ordered AgAlS0.5TeSe0.5 (No. 5) was studied in HSE06, where its average distance between Te and its 4 nearest neighbours equals 2.691 Å and its average distance between Se and its 4 nearest neighbours equals 2.594 Å.
chalcopyrite MgSiN2 (+4.5% [110] uniaxial strain) was studied in r²SCAN, where its strain energy per atom equals 12.42 meV atom⁻¹ and its longitudinal stress in uniaxial tension (+) or compression (−) equals 8.349 GPa.
ScLaYAg (No. 99) was studied in r²SCAN (remark: doubtful: it relaxed to a cell whose proportions differ from the given one's by over 8%), where its V/N equals 28 Å³ per atom.
B1 YN (+1.5% [001] uniaxial strain) was studied in HSE06, where its minimum optical phonon frequency ω_min at the Γ point (imaginary modes negative) equals 141.0 cm⁻¹.
Ta2Si (No. 194) was studied in rSCAN, where its density of electronic states g(E) within roughly 0.2 eV on either side of the Fermi level equals 0.686 states/eV per atom.
PbZn3SSe3 (No. 156) was studied in HSE06, where its E_f equals -0.7 eV per atom.
Within HSE06, FeNi3Al4 (No. 123) is found to have a theoretical bandgap of 0.0 eV.
Within PET-OMAD-S (machine-learned potential), ordered TlBr0.6I0.4 (No. 12) is found to have a VRH shear modulus G of 5.30 GPa, an E_VRH of 14.35 GPa, a Poisson's ratio (Voigt–Reuss–Hill average) of 0.353, an aggregate compressional wave velocity V_P of 1.866 km s⁻¹, an isotropic aggregate V_S of 0.889 km s⁻¹ and an elastic Debye temperature θ_D of 88.96 K.
Mg2La4TlGaN2 (I4/mmm) was studied in PBEsol (remark: doubtful: the cell and its end members may not have kept one structure), where its excess enthalpy over a mechanical mixture of P4/mmm MgLa2TlN and P4/mmm MgLa2GaN equals 4.329 meV atom⁻¹.
Within PBEsol, ordered Mg0.5Cd0.25Zn0.25Se (No. 111) is found to have a bulk modulus K of 53 GPa.
Within PBEsol, ScZnAlO4 (No. 74) is found to have a V/N of 11 Å³ per atom.
Within PBEsol, Ba2MgO2I2 (No. 139) is found to have an elastic Debye temperature θ_D of 206.8 K.
Within r²SCAN, CaPbO2S (P4mm) is found to have a density of electronic states g(E) within roughly 0.2 eV on either side of the Fermi level of 0.159 states/eV per atom.
Within r2SCAN+rVV10, Ba2ZrSnO6 (No. 225) is found to have a V/N of 14 Å³ per atom.
Within r2SCAN+SOC, Cu10InSn (C2/m) (-2.4% biaxial strain in the (010) plane) (remark: doubtful) is found to have a density of electronic states g(E) within roughly 0.4 eV on either side of the Fermi level of 0.263 states/eV per atom.
VRuNi (No. 187) was studied in r2SCAN+rVV10, where its density of electronic states g(E) within roughly 0.2 eV on either side of the Fermi level equals 0.892 states/eV per atom and its average Fermi velocity equals 3.076 10⁵ m/s.
Within r2SCAN+SOC, Sn7S5Se2 (No. 166) is found to have an E_f of -0.4 eV per atom.
Within HSE06, ordered BaZn2Al0.5Ga0.5Ge (No. 38) is found to have a theoretical bandgap of 0.0 eV.
orthorhombic CuGeO3 (-0.5% [010] uniaxial strain) was studied in CHGNet 0.3.0+D3(BJ) (machine-learned potential) (remark: not the ground state; without LO-TO splitting), where its maximum zone-center phonon frequency (no LO-TO splitting) equals 685 cm⁻¹. Measurements on unstrained CuGeO3 (orthorhombic, Pmma) find a highest zone-centre phonon of 880 cm⁻¹ (powder, 300 K, FT-Raman spectroscopy).
SnPtO4 (No. 10) was studied in PBEsol, where its minimum optical phonon frequency ω_min at the Γ point (imaginary modes negative) equals 122.2 cm⁻¹.
Within WC, ZnSe (P42/mnm) is found to have a V/N of 24 Å³ per atom. In experiments on ZnSe (F-43m), the volume is 22.55 Å³/atom (diffraction).
Zr4FeNi (No. 123) was studied in PBEsol, where its bulk modulus K equals 127 GPa.
AgInTe2O8 (No. 12) was studied in HSE06, where its unit-cell parameter a equals 9.084 Å, its cell parameter along the b axis equals 5.903 Å, its mass per unit volume equals 4.814 g/cm^3, its average nearest-neighbor distance equals 1.866 Å, its angle between the a and c axes of the conventional cell equals 94.53 deg and its shortest center-to-vertex distance in the Te coordination polyhedron equals 1.787 Å.
ordered Ga0.5Al0.5Sb (No. 160) was studied in WC, where its theoretical minimum direct band gap equals 0.274 eV.
Na2NiO2 (No. 166) was studied in rev-vdW-DF2, where its density of electronic states g(E) within roughly 0.2 eV on either side of the Fermi level equals 0.437 states/eV per atom, its spin polarisation of the electronic states near the Fermi level equals 76.22 % and its largest local spin magnetic moment μ_spin equals 0.973 Bohr magnetons.
PtAl7 (No. 12) was studied in PBEsol, where its bulk modulus K equals 110 GPa.
LiAgGa2Te4 (No. 82) (+2.4% [110] uniaxial strain) was studied in HSE06, where its theoretical minimum direct band gap equals 1.869 eV, its strain energy per atom equals 2.171 meV atom⁻¹ and its longitudinal stress in uniaxial tension (+) or compression (−) equals 0.944 GPa.
Within HSE06, BaRuP (No. 129) (in the SrRuP lattice) is found to have a density of electronic states g(E) within roughly 0.2 eV on either side of the Fermi level of 0.575 states/eV per atom.
Cr2PtAu5 (No. 139) was studied in PBEsol+DMFT, where its largest lasting magnetic moment of any d shell in the paramagnetic regime equals 4.449 Bohr magnetons and its maximum short-time (τ = 0) d-shell moment equals 4.516 Bohr magnetons.
Within PBEsol, FePtNi2 (F222) is found to have a net magnetic moment μ of 1.1 μ_B/atom.
Mo2Zn (No. 164) was studied in SevenNet-l3i5 (machine-learned potential), where its E_f equals 0.1 eV per atom.
Within HSE06, Mg3ZnO4 (Pmm2) (at 12 GPa) is found to have a theoretical bandgap of 3.8 eV.